When undoped InSe (rhombohedral, R3m) is measured, the band gap is 1.32 eV (indirect). With PBE+D3(BJ), we obtain for a neutral Se vacancy (site 1 of 2) in gamma-InSe in R3m (under -0.5% of biaxial strain in the (0001) plane, 28-atom cell) a theoretical maximum bandgap in the neighbourhood of the Fermi energy of 0.651 eV and a theoretical E$_{gap}$ (HOMO-LUMO) of 0.651 eV.
With PBE, we obtain for a neutral F vacancy in alpha-quartz BeF$_2$ in #152 (27-atom cell) a theoretical maximum bandgap in the neighbourhood of the Fermi energy of 5.023 eV and a theoretical E$_{gap}$ (HOMO-LUMO) of 1.668 eV.
Experimentally, undoped NaF (Fm-3m) has an optical gap of 10.71 eV. Calculations on a substitutional Pb impurity at the Na site in villiaumite (NaF) (1 in 16) with mBJ yield a theoretical maximum bandgap in the neighbourhood of the Fermi energy of 5.769 eV and a theoretical E$_{gap}$ (HOMO-LUMO) of 0.000 eV.
With PBE+D3(BJ), we obtain for a substitutional Sb impurity at the Pb site (4-fold site) in trigonal Pb1 S1 Se1 Zn1 in #156 (1 in 8) (remark: doubtful: the moment doesn't fit the electron count, so bands are partly filled on this k-mesh) a theoretical maximum bandgap in the neighbourhood of the Fermi energy of 0.307 eV and a theoretical E$_{gap}$ (HOMO-LUMO) of 0.000 eV.